Computed values

Calculations on intermetallic Mo<sub>4</sub>Pd<sub>3</sub>Au in P4mm with GGA-PBEsol yield an E<sub>f</sub> of -0.03 eV atom⁻¹.
With r2SCAN+rVV10, we obtain for molybdenum telluride (MoTe<sub>2</sub>) in P-62c an E<sub>f</sub> of -0.29 eV atom⁻¹. Measurements on MoTe2 (P21/m) find a formation enthalpy of -84 kJ/mol (powder, 298.15 K, quoted from O'Hare and Hope).
Calculations on lead niobium oxide (Pb<sub>3</sub>Nb<sub>4</sub>O<sub>13</sub>) in R3m with r2SCAN meta-GGA yield an E<sub>f</sub> of -2.48 eV atom⁻¹.
Calculations on intermetallic Ta<sub>3</sub>Ru<sub>8</sub>Al<sub>5</sub> in P4/mmm with r2SCAN meta-GGA yield an E<sub>f</sub> of -0.80 eV atom⁻¹.
Calculations on barium hafnium zirconium oxide (Ba<sub>2</sub>HfZrO<sub>6</sub>) in Fm-3m with HSE06 hybrid DFT yield an E<sub>f</sub> of -3.44 eV atom⁻¹.
Calculations on palladium beryllium silicide (Pd<sub>4</sub>Be<sub>3</sub>Si) in Im-3m with r2SCAN meta-GGA yield an E<sub>f</sub> of -0.52 eV atom⁻¹.
With r2SCAN+U+rVV10, we obtain for Ag2CuO4 in I41/a an E<sub>f</sub> of -0.28 eV atom⁻¹.
With HSE06+D3, we obtain for Cu<sub>3</sub>SbS<sub>3</sub> in Pnma an E<sub>f</sub> of -0.28 eV atom⁻¹. Experimentally, Cu3SbS3 (phase not stated) has a formation enthalpy of -189.3 kJ/mol (298 K, EMF).
Calculations on cobalt nickel nitride (CoNi<sub>2</sub>N) in Cmmm with r2SCAN meta-GGA yield an E<sub>f</sub> of 0.10 eV atom⁻¹.
Calculations on LaYAl2O6 in Pmn21 with HSE06 hybrid DFT yield an E<sub>f</sub> of -3.43 eV atom⁻¹.
With r2SCAN+rVV10, we obtain for aluminum telluride (Al<sub>2</sub>Te<sub>3</sub>) in Cc an E<sub>f</sub> of -0.52 eV atom⁻¹. Measurements on Al2Te3 (phase not stated) find a formation enthalpy of -78 kcal/mol (298 K, combustion microbomb calorimetry).
With r2SCAN meta-GGA, we obtain for nickel tin boride (Ni<sub>20</sub>Sn<sub>3</sub>B<sub>6</sub>) in Fm-3m an E<sub>f</sub> of -0.25 eV atom⁻¹.
With r2SCAN+U+rVV10, we obtain for MnReAsO<sub>7</sub> in P-3 an E<sub>f</sub> of -1.75 eV atom⁻¹.
With r2SCAN+rVV10, we obtain for Sc<sub>5</sub>SiSe<sub>4</sub> in I4/m an E<sub>f</sub> of -1.69 eV atom⁻¹.
With r2SCAN meta-GGA, we obtain for RbV<sub>3</sub>W<sub>6</sub>Si<sub>18</sub>N<sub>36</sub> in P-6m2 an E<sub>f</sub> of -1.13 eV atom⁻¹.
Calculations on intermetallic Ti<sub>3</sub>Pt<sub>7</sub>Au<sub>4</sub> in Cmmm with r2SCAN meta-GGA yield an E<sub>f</sub> of -0.65 eV atom⁻¹.
Calculations on barium zirconium sulfide (Ba<sub>4</sub>ZrS<sub>6</sub>) in R-3c with r2SCAN meta-GGA yield an E<sub>f</sub> of -2.32 eV atom⁻¹.
Calculations on OsSiTe in P21/c with r2SCANh yield an E<sub>f</sub> of -0.19 eV atom⁻¹.
Calculations on Tl<sub>3</sub>SbTeS<sub>2</sub> in Cm with r2SCAN+rVV10 yield an E<sub>f</sub> of -0.35 eV atom⁻¹.
With r2SCAN meta-GGA, we obtain for bismuth vanadium oxide (BiVO<sub>4</sub>) in P-43m an E<sub>f</sub> of -2.00 eV atom⁻¹.
With r2SCAN meta-GGA, we obtain for Ba<sub>18</sub>Y<sub>11</sub>BiMo<sub>6</sub>O<sub>54</sub> in C2/m an E<sub>f</sub> of -3.10 eV atom⁻¹.
With r2SCAN+rVV10, we obtain for Li3Cd20VSe24 in R3 an E<sub>f</sub> of -0.74 eV atom⁻¹.
With r2SCAN meta-GGA, we obtain for Sr<sub>2</sub>PrSbO<sub>6</sub> in P2<sub>1</sub>/c an E<sub>f</sub> of -2.82 eV atom⁻¹.
Calculations on intermetallic YCoGa in Pnma with GGA-PBEsol yield an E<sub>f</sub> of -0.53 eV atom⁻¹.